| formula | symmetry | case | method | remark | highest phonon wavenumber at q = 0 (without LO–TO splitting) [1/cm] | measured |
|---|---|---|---|---|---|---|
| ordered W₀.₅Mo₀.₅Pt | P4/mmm | - | SOGGA | without LO-TO splitting | 228 | - |
| iron disilicide | P4₂/mnm | - | r2SCAN | without LO-TO splitting | 516 | - |
| FrLuO₂ | P6₃/mmc | - | PBEsol | without LO-TO splitting | 464 | - |
| SrAuIn₂Ge | I4mm | +1% uniaxial strain along [110] | PET-OMat-S (machine-learned potential) | without LO-TO splitting | 181 | - |
| TiAl2 | Cmmm | - | EAM (force field) | without LO-TO splitting | 399 | - |
| AuBiOTe | Cmme | - | PBEsol | without LO-TO splitting | 369 | - |
| Ni₂AgZn | P4/mmm | at 6 GPa | PET-OMat-S (machine-learned potential) | without LO-TO splitting | 253 | - |
| PdPtNi₂GeSi | P4mm | - | SG4 | without LO-TO splitting | 420 | - |
| Hg4ZnS2Te3 | R3m | - | PET-MAD-S 1.6 (machine-learned potential) | without LO-TO splitting | 266 | - |
| ordered Ta₀.₅Nb₀.₅Al₃ | P4/mmm | on the lattice of TaNbW6 | HISS | without LO-TO splitting | 283 | - |
| ordered V₃Mo₀.₅W₁.₅ | Amm2 | on the lattice of Nb6MoW3 | PBEsol | without LO-TO splitting | 227 | - |
| Ba₂LaNbO₆ | I4/m | +0.8% uniaxial strain along [100] | PET-OMAD-S (machine-learned potential) | without LO-TO splitting | 734 | - |
| lead diselenide | Pa3̄ | - | HSE06 | without LO-TO splitting | 282 | - |
| zinc-blende Si₀.₅Ge₀.₅ | - | at 6 GPa | r2SCAN | without LO-TO splitting | 441 | Si0.5Ge0.5 (diamond-type random alloy, Fd-3m): highest zone-centre phonon 490 cm⁻¹ (film, 300 K, Raman scattering) |
| BaMg₂Cu₂ | I4/mmm | - | PET-MAD-S 1.6 (machine-learned potential) | without LO-TO splitting | 239 | - |
| SnPb₂SSe₂ | P3̄m1 | - | PET-OMAD-S (machine-learned potential) | without LO-TO splitting | 187 | - |